First-principles data

1. In5AlN4AsP (Cm): PET-MAD-S 1.6 (machine-learned potential) cell volume per atom 17.7 A^3/atom
2. AgAsO3 (No. 167): GGA-PBEsol cell volume per atom 14.4 A^3/atom; vs experimental value: AgAsO3 (Pca21): volume = 13.57 Å³/atom (diffraction)
3. ordered Zn0.2Cd0.8S0.8Te0.2 (No. 119): GGA-PBEsol cell volume per atom 25.2 A^3/atom
4. ordered Sc0.4In0.2Al0.2Ga0.2N (No. 12): SevenNet-l3i5 (machine-learned potential) cell volume per atom 10.9 A^3/atom
5. ZnCd2Hg3S3Te3 (No. 8): GGA-PBEsol cell volume per atom 28.5 A^3/atom
6. Co2NiRuSi8 (No. 139): GGA-PBEsol cell volume per atom 13.2 A^3/atom
7. wurtzite BP (P63mc): GFN1-xTB (tight binding) cell volume per atom 12.0 A^3/atom; vs experimental value: BP (F-43m): volume = 11.77 Å³/atom (diffraction)
8. Ga6AsP2Sb3 (P31m): GGA-PBE cell volume per atom 25.8 A^3/atom
9. NbWS3Se (Pmm2): PBE+D3(BJ) cell volume per atom 18.6 A^3/atom
10. beta-mercury sulfide: LDA cell volume per atom 24.8 A^3/atom; vs experimental value: volume = 25.05 Å³/atom (diffraction)
11. scheelite-type PWO: PET-OMat-S (machine-learned potential) cell volume per atom 15.8 A^3/atom; vs experimental value: volume = 14.81 Å³/atom (290 K, diffraction)
12. digallium pentatelluride (Ga2Te5) (No. 87): GGA-PBEsol cell volume per atom 30.1 A^3/atom
13. IrGa3 (P42/mnm): PET-OMat-S (machine-learned potential) cell volume per atom 18.5 A^3/atom
14. K5SrCaP3 (I-4m2): GGA-PBEsol cell volume per atom 31.7 A^3/atom
15. Ir4Ni4Ge3Si5 (Pm): r²SCAN cell volume per atom 13.7 A^3/atom
16. Bi2Te3-type In2Te3 (R-3m): r2SCAN+D4 cell volume per atom 31.1 A^3/atom; vs experimental value: In2Te3 (F-43m): volume = 35.18 Å³/atom (diffraction)
17. cubic perovskite yttrium orthoaluminate: r2SCAN+D3(BJ)-ATM cell volume per atom 9.9 A^3/atom; vs experimental value: YAlO3 (P63/mmc): volume = 12.34 Å³/atom (diffraction)
18. β-silicon nitride: GGA-PBEsol cell volume per atom 10.5 A^3/atom; vs experimental value: volume = 10.40 Å³/atom (295 K, diffraction)
19. B3 aluminum antimonide: GGA-PBE cell volume per atom 30.1 A^3/atom; vs experimental value: volume = 28.86 Å³/atom (diffraction)
20. ordered Sn0.5Ge0.5O2 (No. 119): rigid-ion Morse (force field) cell volume per atom 11.7 A^3/atom
21. Pt3ZnS5O (No. 38): GGA-PBE cell volume per atom 18.2 A^3/atom
22. Ba2CaHf2ZrO9 (No. 38): GGA-PBE cell volume per atom 14.7 A^3/atom
23. ordered In0.25Ga0.75As0.75Sb0.25 (No. 8): GGA-PBEsol cell volume per atom 25.4 A^3/atom
24. LiBeBO3 (No. 2): PET-OMat-S (machine-learned potential) cell volume per atom 8.8 A^3/atom; vs experimental value: volume = 8.54 Å³/atom (293 K, diffraction)
25. rock-salt InN (Fm-3m): GGA-PBE cell volume per atom 13.0 A^3/atom; vs experimental value: InN (P63mc): volume = 15.39 Å³/atom (diffraction)
26. ε-gallium selenide: PBE+D3(BJ) cell volume per atom 24.4 A^3/atom; vs experimental value: volume = 24.14 Å³/atom (diffraction)
27. ordered Hf0.5Ti0.5O2 (No. 13): MACE-MPA-0 (machine-learned potential) cell volume per atom 13.0 A^3/atom
28. KCaCO3F (P-6m2): SevenNet-l3i5 (machine-learned potential) cell volume per atom 14.9 A^3/atom; vs experimental value: volume = 14.32 Å³/atom (293 K, diffraction)
29. Fe8Co4Ni3Pd (Pmm2): GGA-PBEsol cell volume per atom 11.1 A^3/atom
30. AgAlSSe (No. 9): GGA-PBE cell volume per atom 23.4 A^3/atom
31. potassium germanium iodide (KGeI3) (No. 160): GGA-PBEsol cell volume per atom 40.4 A^3/atom
32. SnGe2Si9 (No. 157): MACE-MPA-0 (machine-learned potential) cell volume per atom 22.0 A^3/atom